Benchmark for C36H32O4 (P-1)

Volume: calculated: rVV10 9.108 Å³/atom | experiment: 9.74 Å³/atom (293 K, diffraction)